First-principles data

HgSi3Te6 (P-1), no spin by GGA-PBE -> energy of formation -0.05 eV per atom
cubic Zr4Ru7Ge6 (Im-3m, No. 229) by r²SCAN -> energy of formation -0.68 eV per atom
LiSrGaP2 (P21/c) by GGA-PBE -> energy of formation -0.84 eV per atom
tetragonal LiCuO (I4/mmm, No. 139) by r²SCANh -> energy of formation -1.33 eV per atom [measured: formation enthalpy -391.9 kJ/mol (powder, 298 K, oxide melt drop solution calorimetry)]
orthorhombic CsNdMo2O8 (Pccm, No. 49) by r²SCAN+rVV10 -> energy of formation -2.65 eV per atom
monoclinic TiS3 (P2_1/m, No. 11) by GGA-PBE -> energy of formation -0.98 eV per atom
cubic Nb3Ni (Pm-3n, No. 223) by GGA-PBE -> energy of formation -0.08 eV per atom
hexagonal LiHg (P6_3/mmc, No. 194) by r²SCAN -> energy of formation -0.24 eV per atom [measured: LiHg (Pm-3m): formation enthalpy -88 kJ/mol]
tetragonal KMnO4 (I4_1/a, No. 88) by r²SCAN+rVV10 -> energy of formation -1.59 eV per atom [measured: KMnO4 (Pnma): formation enthalpy -837 kJ/mol (298 K)]
orthorhombic BaSbBr (Pnma, No. 62) by vdW-DF3-opt2 -> energy of formation -1.50 eV per atom
orthorhombic K2Ni2TeO6 (Cmcm, No. 63) by r²SCAN+U -> energy of formation -1.53 eV per atom
tetragonal BiMgO2I (P4mm, No. 99) by r²SCAN+rVV10 -> energy of formation -1.76 eV per atom
Lu2CI (P63/mmc) by r²SCAN -> energy of formation -0.88 eV per atom
rhombohedral Mg3WO6 (R3, No. 146) by r²SCAN -> energy of formation -2.76 eV per atom
orthorhombic Co3F8 (Cmmm, No. 65) by r²SCAN -> energy of formation -2.17 eV per atom
orthorhombic SrAl2ThO6 (Pmma, No. 51) by r²SCAN -> energy of formation -3.55 eV per atom
RuO2 (P21/m), no spin by r²SCAN+rVV10 -> energy of formation -1.00 eV per atom [measured: RuO2 (P42/mnm): formation enthalpy -305 kJ/mol]
monoclinic AuBrF (C2/m, No. 12) by rev-vdW-DF2 -> energy of formation -0.54 eV per atom
Nb3Ni3B2P (P-62m) by r²SCAN -> energy of formation -0.66 eV per atom
hexagonal NaBeAs (P6_3/mmc, No. 194) by r²SCAN+rVV10 -> energy of formation -0.53 eV per atom
orthorhombic KCuZnTe2 (Cccm, No. 66) by r²SCAN -> energy of formation -0.64 eV per atom
orthorhombic CeGdNiCu (Amm2, No. 38) by r²SCAN -> energy of formation -0.21 eV per atom
PbLuCuSe3 (Cmcm) by r²SCAN+rVV10 -> energy of formation -1.15 eV per atom
Fe2VS4 (Fdd2) by r²SCAN+rVV10 -> energy of formation -0.76 eV per atom